HSE06@PBE run on Pb2SiSe4 in P2_1/c, No. 14, under uniaxial strain of +3% in the [001] direction finished: calculated band gap = 2.27 eV
GLLB-SC run on Pb3ZrTi2O9 in Pmm2, +2% biaxial strain in the (001) plane (remark: doubtful) finished: mean electron mass = 1.60 m_e
DFT-r2SCAN run on Ge2SSe3 in C2, No. 5, (001) plane strained biaxially by +2.4% finished: mean electron mass = 1.02 m_e
DFT-PBE run on Co4WTi in F-43m, No. 216, +2.25% equibiaxial strain in (111), other strain components zero finished: net moment = 0.33 μB/atom
DFT-PBEsol run on PbInPtLi in F-43m, No. 216 finished: volume = 18.8 Å³/atom
DFT-r2SCAN run on CsCl-type LaCd finished: volume = 30.4 Å³/atom; vs expt.: volume = 29.89 Å³/atom (diffraction)
MACE-MPA-0 (machine-learned potential) run on NdLaNa2O4 in I-4m2, No. 119, under uniaxial strain of +3% in the [110] direction finished: volume = 16.3 Å³/atom
PBE+D3(BJ) run on AlGa3In2Sb6 in P3m1, No. 156 finished: volume = 31.4 Å³/atom
rev-vdW-DF2 run on h-BN in P63/mmc, -1.2% biaxial strain in the (0001) plane finished: energy relative to the unstrained cell = 9.196 meV/atom, mean in-plane stress, positive in tension = -13.79 GPa
PET-OMat-S (machine-learned potential) run on SnCu2Ni in Pmmn, No. 59 finished: lowest optical phonon at the zone centre (negative if imaginary) = 83.58 cm⁻¹
DFT-PBE run on Pb4As2O in I4/mmm (remark: doubtful: it includes the strain energy of another functional's geometry) finished: energy of formation = -0.15 eV/atom
HSEsol run on ZrAl2SrO6 in Imm2, No. 44 finished: calculated smallest direct gap = 5.054 eV
DFT-PBE run on ZrSi3C4 in P3m1, No. 156 finished: mean electron mass = 1.35 m_e
EAM (force field) run on W4Ta in C2/m, No. 12 finished: volume = 16.2 Å³/atom
DFT-PBE run on Fe2Sb in P4/nmm, No. 129 finished: volume = 16.0 Å³/atom
DFT (LDA) run on Ga2AlN3 in P3m1, +6.75% shear strain between [1-100] and [0001] finished: mean electron mass = 0.20 m_e
DFT-PBEsol run on Zn2Hg2P2BrCl in P3m1, No. 156 finished: lattice constant a = 4.012 Å, lattice constant c = 14.01 Å, density = 6.029 g/cm³, mean distance to the nearest neighbour = 2.445 Å
PET-OMat-S (machine-learned potential) run on Mn2PdNi5 in Pmmm finished: shear modulus (Hill average) = 83.84 GPa, Young's modulus (Hill average) = 216.4 GPa, Poisson's ratio (Hill average) = 0.291, longitudinal speed of sound in a polycrystal = 5.654 km/s, transverse speed of sound in a polycrystal = 3.072 km/s, elastic Debye temperature = 446.8 K
DFT-PBE run on Ga2PN in P-4m2, No. 115 finished: volume = 16.0 Å³/atom
SevenNet-0 (machine-learned potential) run on Zn3Mg2O5 in R3m, No. 160 finished: energy of formation = -1.94 eV/atom
vdW-DF run on lithium hexachloroniobate in R-3, No. 148, under uniaxial strain of -1.6% in the [0001] direction finished: volume = 25.1 Å³/atom
DFT-r2SCAN run on strontium titanium oxide in P4mm, No. 99 finished: mean electron mass = 0.62 m_e; vs expt.: SrTiO3 (phase not stated): electron mass = 5.1 m_e (7.5e+19 carriers per cm³, 4.2 K, density-of-states, all ellipsoids, n-type hydrogen-reduced, magnetic susceptibility)
HSE06@PBE run on Cd2SeTe in P3m1, No. 156 finished: calculated smallest direct gap = 1.002 eV
DFT-PBEsol run on SnSiO4 in P321, No. 150 (remark: doubtful) finished: calculated smallest direct gap = 2.264 eV